First-principles data

| formula | space group | case | method | remark | volume [Å³ per atom] | experiment |
|---|---|---|---|---|---|---|
| TaNb3B4 | Pm-3m, cubic | uniaxial [110] strain of -1.6% | r²SCAN+D3(BJ) | - | 12 | - |
| SnTe (stannous telluride) | P63/mmc, hexagonal | - | LDA | - | 31 | SnTe (Fm-3m): volume = 31.55 Å³/atom (diffraction) |
| Rb2I3BrF2 | Amm2, orthorhombic | ordered Amm2 structure with 0% unlike-atom pairs | HSE06 | - | 35 | - |
| VCoGe2 | P4/nmm, tetragonal | (001) plane strained biaxially by -1% | r2SCAN | - | 13 | - |
| Ga4AlN2As3 | R3m, rhombohedral | - | PET-OMat-S (machine-learned potential) | - | 18 | - |
| CdPbAs2 | I-42d | - | PET-MAD-S 1.6 (machine-learned potential) | - | 30 | - |
| TaCuAgAl | F-43m, cubic | - | r2SCAN | - | 15 | - |
| CoNi2Zn | P4/mmm, tetragonal | - | WC | - | 11 | - |
| Ce3Ni2B2N3 | I4/mmm | +1% biaxial strain in the (001) plane | PBEsol | - | 13 | unstrained Ce3Ni2B2N3 (I4/mmm): volume = 13.01 Å³/atom (diffraction) |
| Ag3P11 | Cm, monoclinic | (001) plane strained biaxially by -3% | PBEsol | - | 19 | unstrained Ag3P11 (Cm): volume = 20.31 Å³/atom (diffraction) |
| BiSb3S3 | R-3m, rhombohedral | (0001) plane strained biaxially by -1% | rVV10 | - | 28 | - |
| ScO2 (scandium dioxide) | Fm-3m, cubic | - | PBEsol | - | 11 | - |
| Hg3Zn3S2Se4 | P3m1 | - | PET-MAD-S 1.6 (machine-learned potential) | - | 25 | - |
| A15 Cr3Pt | - | - | SevenNet-0 (machine-learned potential) | - | 13 | volume = 13.03 Å³/atom (diffraction) |
| Mg2Ni | I4/mcm | - | PBEsol | - | 17 | Mg2Ni (P6222): volume = 17.25 Å³/atom (diffraction) |
| SnGaH5 | Immm | - | PBEsol | - | 12 | - |
| Sn3SeTe2 | P-3m1, trigonal | - | r²SCAN+rVV10 | - | 30 | - |
| TiMo7 | Cmmm, orthorhombic | (100) plane strained biaxially by -3% | r2SCAN | - | 15 | - |
| PtAlIn | P4/nmm, tetragonal | - | r²SCAN-L | - | 20 | - |
| InTe2 | P63/mmc, hexagonal | - | r²SCAN+D3(BJ) | - | 30 | - |
| InAlGe2O7 | C2/m, monoclinic | - | PBEsol | - | 12 | - |
| CrRu2MoN4 | P-3m1, trigonal | - | PBEsol | - | 9 | - |
| Mo2InGaO8 | Imm2 | at 7.5 GPa | PET-OMat-S (machine-learned potential) | - | 11 | - |
| Pu | Fddd | +1.2% biaxial strain in the (010) plane | r2SCAN | - | 18 | unstrained Pu (P21/m): volume = 20.04 Å³/atom (diffraction) |
| Ge7Si | P-4m2, tetragonal | - | r2SCAN | - | 22 | - |
| Nb2Co3Al | Cmmm, orthorhombic | - | r2SCAN | - | 13 | - |
| K2ZrTiO6 | Cm, monoclinic | uniaxial [100] strain of +1.6% | PET-OMAD-S (machine-learned potential) | - | 13 | - |
| ZrTeFI | R3m, rhombohedral | - | rVV10 | - | 26 | - |
| TlSbF4 | C2, monoclinic | - | PBEsol | - | 19 | TlSbF4 (P21/c): volume = 18.04 Å³/atom (diffraction) |
| Ti7Co | Pm-3, cubic | - | MACE-MPA-0 (machine-learned potential) | - | 16 | - |
| Ba2Sr4N3H3 | C2/m | - | PET-MAD-S 1.6 (machine-learned potential) | - | 21 | - |
| Cu2Sb-type manganese aluminum germanide | - | uniaxial [100] strain of -0.5% | r2SCAN | doubtful | 15 | unstrained MnAlGe (P4/nmm): volume = 15.15 Å³/atom (diffraction) |